Simulation summary

## CsTl2InCl6 (space group R3)
B3PW91 results
cell volume per atom: 36.9 Å³ per atom

## Pd₂CuIn (space group I4/mmm)
HSE results
cell volume per atom: 15.4 Å³ per atom

## SnPbGe₂ (space group Pmc2₁), -0.8% (001) biaxial strain
r2SCAN+rVV10 results
cell volume per atom: 29.4 Å³ per atom

## B2 nickel monoaluminide, under uniaxial strain of +2% in the [110] direction
LDA results
cell volume per atom: 11.5 Å³ per atom
expt.: unstrained NiAl (Pm-3m): volume = 11.96 Å³/atom (diffraction)

## ordered Mg₀.₅Zn₀.₅O (space group I4₁/amd), under uniaxial strain of -2.4% in the [001] direction
PET-MAD-S 1.6 (machine-learned potential) results
cell volume per atom: 9.5 Å³ per atom

## ordered Sr₀.₈Ba₀.₂O (space group I4/mmm)
GGA-PBEsol results
cell volume per atom: 17.7 Å³ per atom

## In₅Ga₂P₅As₂ (space group R3m)
r2SCAN+D3(BJ)-ATM results
cell volume per atom: 24.6 Å³ per atom

## ordered Mg₀.₂₅Cd₀.₂₅Zn₀.₅S (space group R3m)
PET-MAD-S 1.6 (machine-learned potential) results
cell volume per atom: 21.7 Å³ per atom

## hcp Sr (space group P63/mmc)
r2SCAN-L results
cell volume per atom: 55.4 Å³ per atom
expt.: Sr (Fm-3m): volume = 56.32 Å³/atom (diffraction)

## FrRb₂Ag₃P₂ (space group R3̄m)
GGA-PBEsol results
cell volume per atom: 28.6 Å³ per atom

## CsCaAs (space group P4/nmm)
GGA-PBEsol results
cell volume per atom: 35.7 Å³ per atom

## ordered In₀.₂Ga₀.₄Al₀.₄As (space group I4̄m2), under uniaxial strain of -1.5% in the [110] direction
HSE results
cell volume per atom: 23.9 Å³ per atom

## SrAgO₂ (space group C2/m)
r2SCAN+D4 results
cell volume per atom: 15.3 Å³ per atom

## InAl2N3 (space group P-3m1), +3% uniaxial strain along [1-100]
PET-OMat-S (machine-learned potential) results
cell volume per atom: 10.1 Å³ per atom

## SbSeO (space group I4/mmm)
GGA-PBEsol results
cell volume per atom: 18.8 Å³ per atom

## Na₂ZnSiTe₄ (space group I4̄)
PET-OMat-S (machine-learned potential) results
cell volume per atom: 34.1 Å³ per atom